First-principles data

r2SCAN predicts that Pt$_3$Mo [R$\bar{3}$m] has a C$_{13}$ of 166.4 GPa, a C$_{33}$ of 447.9 GPa, a C$_{44}$ of 69.66 GPa, a Poisson's ratio ν$_H$ in the Hill approximation of 0.361, a longitudinal acoustic velocity (polycrystalline average) of 4.534 km s⁻¹ and an isotropic aggregate V$_S$ of 2.117 km s⁻¹.
PBEsol predicts that Pd$_4$AuLu [F$\bar{4}$3m] has a Voigt–Reuss–Hill shear modulus of 65.88 GPa, an isotropic Young's modulus in the Voigt–Reuss–Hill (VRH) scheme of 174.4 GPa, a C$_{11}$ of 237.8 GPa, a C$_{12}$ of 128.0 GPa, a C$_{44}$ of 74.43 GPa and a Poisson's ratio ν$_H$ in the Hill approximation of 0.323.
SOGGA11-X predicts that CsIF2 [P63/mmc] has a calculated E$_g$ of 5.77 eV.
r2SCAN+D3(BJ) gives C$_7$H$_3$ClN$_2$O$_2$ [P$\bar{1}$] (pressure: 3 GPa) a volume per atom of 10.4 Å³/atom. Experimentally, C7H3ClN2O2 (P-1) at ambient pressure has a volume of 12.91 Å³/atom (294 K, diffraction).